{"compound": "In4Se3S(11-20)", "space_group": "P6_3mc", "method": "r²SCAN+rVV10", "surface formation energy [J m⁻²]": 0.8}
{"compound": "TiNbRu2", "space_group": "Fm-3m", "system": "spin-orbit: if heavy", "method": "r2SCAN meta-GGA", "Allen-Dynes logarithmic average frequency ωln (r2SCAN, any SOC correction included) [meV]": 16.6, "London magnetic penetration depth of the defect-free crystal (r2SCAN plus any SOC correction) [nm]": 63, "ξ_clean (r²SCAN, incl. spin-orbit coupling correction, if any) [nm]": 13, "r2SCAN Fermi-surface spread of the superconducting gap Δk, including any spin-orbit correction [%]": 29, "λ⟨ω²⟩ (r2SCAN, with any SOC correction) [meV²]": 405}
{"compound": "Ba2PtIn2As3", "space_group": "P-6m2", "method": "r²SCAN+rVV10", "G [GPa]": 30, "tensile modulus [GPa]": 77}
{"compound": "Zn2SbAs", "space_group": "Pca2_1", "system": "temperature: 600, bands: hse06, carriers: holes, doping: 19", "method": "phonons at Γ and the response to a field (r²SCAN+rVV10)", "DC dielectric constant specified in the AMSET settings": 25.5, "effective polar-mode energy Epo [meV]": 18}
{"compound": "Si20BC18N", "space_group": "Pmm2", "method": "r2SCAN meta-GGA", "total magnetic moment per atom [μB/atom]": 0.0}
{"compound": "KTaWSi4N8", "space_group": "Pmc2_1", "method": "HSE06 hybrid DFT", "theoretical band gap [eV]": 0.9}
{"compound": "YScNi2Sb2", "space_group": "P-4m2", "method": "HSE06 hybrid DFT", "theoretical minimum vertical gap between the valence and conduction bands [eV]": 0.39}
{"compound": "La3PrSn4O14", "space_group": "R-3m", "method": "HSE06 hybrid DFT", "remark": "4f levels left out", "theoretical band gap [eV]": 4.4}
{"compound": "4H-tin disulfide", "space_group": "P6_3mc", "system": "carriers: electrons, per-atom: 0.05", "method": "r2SCAN meta-GGA", "r2SCAN superconducting transition temperature at a doping of 0.05 electrons per atom [K]": 7.5, "anisotropic Tc at a doping of 0.05 electrons per atom (r2SCAN) [K]": 7.4, "r2SCAN λep at 0.05 e⁻/atom doping": 0.68, "Allen-Dynes logarithmic average frequency ωln for n-type doping of 0.05 carriers per atom, calculated with r2SCAN [meV]": 21.4}
{"compound": "K2Na2Sn2Sb2IBr", "space_group": "R3m", "system": "(11-26) surface", "method": "r²SCAN+rVV10", "remark": "may be polar", "surface formation energy [J m⁻²]": 0.5}
{"compound": "Ca2TiSnO6", "space_group": "R3", "system": "temperature: 300", "method": "Boltzmann equation in PET-MAD, on a structure that the potential relaxed and DFT didn't", "average lattice thermal conductivity at 300 K from the Boltzmann transport equation with a machine-learned potential [W/(m·K)]": 7.75, "maximum directional lattice thermal conductivity κ_lat at T = 300 K (BTE with MLIP force constants) [W/(m·K)]": 8.15, "lattice thermal conductivity along the least conductive direction at 300 K (BTE, machine-learned potential) [W/(m·K)]": 6.95, "κL anisotropy (max/min) at 300 K from the phonon BTE with an ML potential": 1.17, "direction-averaged LTC in the isotopically pure limit at 300 K (MLP-based phonon BTE) [W/(m·K)]": 7.82, "average phonon broadening relative to mode frequency at 300 K from the BTE with a machine-learning force field [%]": 2.03}
{"compound": "ZrCuSiAs", "space_group": "P4/nmm", "method": "r2SCAN meta-GGA", "theoretical band gap [eV]": 0.0}
{"compound": "TaSbO4", "space_group": "C2/c", "method": "r²SCANh", "theoretical minimum vertical gap between the valence and conduction bands [eV]": 3.69, "theoretical fundamental gap including spin–orbit effects [eV]": 3.58, "volumetric mass density [g/cm3]": 7.71, "decomposition energy (negative if stable) [meV atom⁻¹]": 132, "experimental value": "TaSbO4 (stibiotantalite, Pna21): density = 7.46 g/cm³; TaSbO4 (Pna21): band gap = 3.7 eV (powder, diffuse reflectance)"}
{"compound": "Li5Cu2Al2(0001)", "space_group": "P-3m1", "method": "r2SCAN meta-GGA", "electron work function [eV]": 2.7}
{"compound": "CuTeSe", "space_group": "P3m1", "method": "vdW-DF3-opt2", "volumetric mass density [g/cm3]": 7.18, "decomposition energy (negative if stable) [meV atom⁻¹]": 36, "density of states at the Fermi level [per eV per atom]": 0.50}
{"compound": "NiAlO2", "space_group": "P21/m", "method": "r²SCAN+U", "total magnetic moment per atom [μB/atom]": 0.0}